Calculations on LiFeF3 (Cmc21) (+2.4% isotropic strain within the (001) plane) with mBJ yield a magnetic moment of 0.00 μ_B/atom.

Calculations on B3V3N8 (P-6) (uniaxial [1-100] strain of -4.5%) with DFT (LDA) (remark: doubtful: the gap is so narrow that the bands may be crossed or inverted) yield a calculated Eg of 0.10 eV.

With DFT (LDA), we obtain for BiInSTe2 (R3m) (remark: doubtful: it includes the strain energy of another functional's geometry) a ΔEf of -0.34 eV/atom.

Calculations on AuAlO2 (P4/mmm) with DFT (LDA) yield an average band velocity magnitude at EF of 2.069 10⁵ m/s.

Calculations on GaB12C2 (R-3m) with PET-OMAD-S (machine-learned potential) yield a bulk modulus B0 of 196 GPa.

With DFT (LDA), we obtain for AlNbO4 (Imm2) (+1% biaxial strain in the (001) plane) a calculated Eg of 3.63 eV.

Calculations on cattierite (cobalt disulfide) with DFT-r2SCAN yield a mass density of 4.848 g cm⁻³, a mean nearest-neighbour (NN) spacing of 2.166 Å, a cell length a of 5.524 Å and a ⟨dNN⟩ (Co site, 6-fold coordination) of 2.321 Å. As measured, it has a density of 4.8 g/cm³ (cattierite, calculated from X-ray cell) and a = 5.535 Å.

With PET-OMat-S (machine-learned potential), we obtain for MgHgZn2Te4 (P-4m2) (-0.75% uniaxial strain along [100]) a cell volume per atom of 32.4 Å³ per atom.

With PET-OMat-S (machine-learned potential), we obtain for InGa2P2Sb (Imm2) a θD from the mean sound velocity of 283.3 K.

With DFT-r2SCAN, we obtain for orthorhombic lanthanum dititanate (Cmc21) (shear strain of +2.4% between the [010] and [100] directions) a calculated lowest direct bandgap of 3.409 eV. Experiment gives unstrained La2Ti2O7 (P21) an optical gap of 4.0 eV.

Calculations on GeSiCSn (R3m) (-3% isotropic strain within the (0001) plane) with PET-OMat-S (machine-learned potential) yield an energy difference ΔE with respect to the unstrained lattice of 22.67 meV atom⁻¹ and a half-trace of the in-plane stress tensor (compression negative) of -6.398 GPa.

With DFT-r2SCAN, we obtain for AlGa2N3 (Imm2) (+0.5% isotropic strain within the (001) plane) a ⟨ε∞⟩ of 5.025 and a long-wavelength index of refraction (isotropic average) of 2.242.

With AM05, we obtain for La2ScAlO6 (P-6m2) (remark: doubtful: it includes the strain energy of another functional's geometry) a ΔEf of -3.38 eV/atom.

With optB88-vdW, we obtain for RbCdSb (P4/nmm) (+2.4% isotropic strain within the (001) plane) (remark: doubtful) an energy difference ΔE with respect to the unstrained lattice of 4.764 meV atom⁻¹.

With DFT-r2SCAN, we obtain for MoRu (P-6m2) (under 5 GPa) (remark: without LO-TO splitting) a highest phonon wavenumber at q = 0 (without LO–TO splitting) of 156 cm^-1.

Calculations on silicon dioxide (P213) with PBE0 yield a calculated lowest direct bandgap of 8.229 eV. Experiment gives SiO2 (P42/mnm) an optical gap of 8.75 eV (single crystal, 290 K, optical absorption threshold).